formula & space group & case & theory & result & measured \\
\hline
ZIS & Fd-3m & +0.8% uniaxial strain along [111] & LDA & a-axis lattice constant 10.51 Å; ρ 4.847 g cm⁻³; average nearest-neighbour interatomic distance 2.411 Å; shortest S–neighbor distance in the first coordination shell 2.338 Å; longest S bond length in the first coordination shell 2.590 Å; average Poisson strain -0.213 % & ZnIn2S4 (spinel, Fd-3m): density 4.74 g/cm³ (prepared at 40 kbar and 670 K, quenched); unstrained ZnIn2S4 (Fd-3m): a = 10.622 Å \\
SiGe7 & P3m1 & - & MACE-MPA-0 (machine-learned potential) & cell volume per atom 23.0 Å³ per atom & - \\
magnesium selenate & Cmcm & +3% biaxial strain in the (001) plane & r2SCAN & theoretical smallest direct gap 3.493 eV & - \\
WPtS4 & P-6m2 & - & PBE & average DOS within approximately ±0.2 eV of the Fermi level 0.519 states/eV per atom & - \\